At the r2SCAN level, KSeF6 (R-3m) shows a computed band gap Eg of 0.73 eV.
At the r2SCAN shifted to the HSE06 gap level, CsSi3O6(OH) (P212121) shows a n∞ of 1.53, an optical permittivity ε_opt of 2.33, a RI at 589 nm of 1.54, a double refraction at long wavelengths of 0.022, a birefringence Δn at 589 nm of 0.023 and a Vd of 79.
According to r2SCAN, Eu2Cu(SO4)2(OH)4 (P21/c) has a second-order elastic constant C46 of -5.3 GPa.
At the r2SCAN level, YNiRu2Ga4 (R-3m) shows a hyperbolic spectral bandwidth Δ(ħω) of 0.00 eV and a mean interband ε″ (800–2500 nm) of 33.
At the r2SCAN level, CaHfSiO5 (C2/c) shows an electron effective mass at 13° from the c axis of 0.58 m0, an electron effective mass at 13° from the normal to the bc plane of 1.2 m0 and an electron mass parallel to the b-axis of 1.5 m0.
At the r2SCAN+rVV10 level, C28H18N4O2 (P-1) shows a volume per atom of 10.2 Å³ per atom. As measured, it has a volume of 11.07 Å³/atom (diffraction).
At the r2SCAN+rVV10 level, CuMo6Se6 (C2/m) shows a DOS(EF) of 0.38 per eV per atom.
According to r2SCAN, Hf2Ni9Ge (P4/mmm) has a volume-normalised absorption cross-section of a small spherical particle in water over 400–700 nm of 12 μm²/μm³ and a volume-normalised absorption cross-section of a small spherical particle in water over 700–1350 nm of 2.4 μm²/μm³.
According to r2SCAN+U, Li4FePtO6 (C2) has a fractional change in magnetic moment per fractional change in volume of 0.32 and a hydrostatic bulk modulus of 108 GPa.
According to r2SCAN, HfZrNi (Ima2) has a product of resistivity and electron mean free path along the least favourable axis of 21.8 ×10⁻¹⁶ Ω m².
According to r2SCAN shifted to the HSE06 gap, BaWO4 (I41/amd) has a n(E ⊥ c) at 589 nm of 1.78 and a real part of the refractive index for E ∥ c at 589 nm of 1.87. As measured, BaWO4 (tetragonal, I41/a) has a refractive index of 1.8426 (single crystal, at 589 nm, in the basal plane, 298 K) and a refractive index of 1.8405 (single crystal, at 589 nm, along c, 298 K).
At the r2SCAN level, Ba8Ti3Nb4O24 (P3m1) shows a hydrostatic bulk modulus of 122 GPa.
At the r2SCAN+rVV10 level, Ba2OTe (P4/nmm) shows an electron DOS mass mde of 0.44 m0, an effective density of states in the conduction band at 300 K of 7.3e+18 per cm³, an energy separation between the two lowest conduction bands of 0.67 eV, a hole effective mass mh* of 0.98 m0, a hole DOS effective mass of 3.0 m0 and a Nv at 300 K of 1.3e+20 per cm³.
According to r2SCAN+rVV10, SrUO2(TeO3)2 (C2/m) has a principal EFG component Vzz at the Sr site of 9.60 ×10²¹ V/m², a Sr-site field-gradient asymmetry parameter of 0.77, a Sr quadrupolar coupling constant CQ (absolute value) of 70.8 MHz, a highest nuclear quadrupole resonance frequency of strontium of 11.2 MHz, a principal EFG component Vzz at the U site of 90.8 ×10²¹ V/m² and a U-site field-gradient asymmetry parameter of 0.13.
According to r2SCAN, NbCo2Zn (P4/mmm) has a volume per atom of 13.2 Å³ per atom.
At the r2SCAN level, Sr5LaIn6 (Cmmm) shows an ε2^inter(3 eV) of 6.1 and an ε2^inter(5 eV) of 4.0.
At the r2SCAN level, YPt2Ga2 (P4/nmm) shows a volume per atom of 18.2 Å³ per atom.
At the r2SCAN level, ZrRhPdSn (F-43m) shows an ε2^inter(0.5 eV) of 29, an ε2^inter(0.75 eV) of 31, an ε2^inter(1 eV) of 33, an ε2^inter(1.25 eV) of 18, an ε2^inter(1.5 eV) of 13 and an ε2^inter(2 eV) of 14.
According to r2SCAN+rVV10, C19H12BrN3O2 (P-1) has a shortest C–H bond length of 1.08 Å, a shortest O–N bond length of 1.23 Å, a shortest C–N bond length of 1.32 Å, a smallest carbon–carbon separation d_min of 1.38 Å and a shortest C–Br bond length of 1.90 Å.
According to r2SCAN, La5Ru3Ga2 (I213) has a DOS(EF) of 0.69 per eV per atom.
According to r2SCAN, NbNi2Pt6 (C2/m) (remark: metallic, and in good metals electrons carry most of the heat) has a Pugh ratio (K/G) of 2.70, a longitudinal wave speed cL of 4.57 km s⁻¹, a transverse sound velocity of 2.27 km s⁻¹, an average sound speed v_avg of 2.55 km s⁻¹, a Debye temperature of 311 K and a minimum lattice thermal conductivity of 0.85 W/mK.
At the r2SCAN level, K2CdPdO4 (P2/m) shows an energy separation ΔE to the next valence band of 0.96 eV.
According to r2SCAN, Y2Hf3Zn2 (R3m) has a volume per atom of 22.4 Å³ per atom.
At the r2SCAN level, RuRhPd2 (R3m) shows a bulk modulus B of 233 GPa.
According to r2SCAN+rVV10, K3La3HfSe8 (R-3m) has a convex hull distance ΔE_hull of 29 meV atom⁻¹, an atomization energy per atom of 4.87 eV per atom, a theoretical density of 4.58 g/cm3 and a formation energy per atom including spin-orbit coupling of -1.957 eV per atom.
At the r2SCAN level, MgAg7Ga2Sn2 (Cmmm) shows a product of resistivity and electron mean free path along the least favourable axis of 12.6 ×10⁻¹⁶ Ω m².
At the r2SCAN level, NiRh3Ir12 (P4/mmm) shows a nickel 3d occupation number per atom of 8.7, a barycentre of the filled part of the Ni 3d band referenced to the Fermi energy of -2.41 eV, a rhodium 4d occupation number per atom of 8.1, a barycentre of the filled part of the Rh 4d band referenced to the Fermi energy of -3.64 eV, an iridium 5d occupation number per atom of 7.8 and a barycentre of the filled part of the Ir 5d band referenced to the Fermi energy of -3.80 eV.
According to r2SCAN, Sr2Au4Zn3Al (P-4m2) has a volume per atom of 21.3 Å³ per atom.
According to r2SCAN, LaPS (Pnma) has a hole eff. mass (a direction) of 1.3 m0, a b-axis hole mass mh,b of 3.3 m0 and a c-axis hole mass mh,c of 12 m0.
According to r2SCAN, LaHfGe3 (P63/mmc) has a color coordinate L* of 77, a redness (a*) of 0.00, a CIE b* of 1 and a CIELAB chroma C* of 1.
According to r2SCAN, Sc2Pd2Ga3 (C2/m) has a ⟨q_Bader⟩(Sc) of 1.58 e, a ⟨q_Bader⟩(Pd) of -1.32 e and a ⟨q_Bader⟩(Ga) of -0.17 e.
At the r2SCAN level, ScGaAl2 (P4/mmm) (remark: metallic, and in good metals electrons carry most of the heat) shows a Pugh ratio (K/G) of 1.26, a longitudinal wave speed cL of 6.75 km s⁻¹, a transverse sound velocity of 4.19 km s⁻¹, an average sound speed v_avg of 4.62 km s⁻¹, a Debye temperature of 537 K and a minimum lattice thermal conductivity of 1.3 W/mK.